DFT results

When scheelite SrWO4 (I41/a) is calculated with r2SCAN+D3(BJ), the cell volume per atom is 14.5 A^3/atom.

In experiments on CoSi2 (Fm-3m), the volume is 12.87 Å³/atom (diffraction). When cobalt disilicide (#140) is calculated with HSE, the cell volume per atom is 11.7 A^3/atom.

When HfMo3S6Te2 (#156) is calculated with HSE06+D3(BJ), the cell volume per atom is 19.1 A^3/atom.

We ran mBEEF on the lanthanum manganese silicide LaMnSi3 (#42) and found that its cell volume per atom is 17.1 A^3/atom.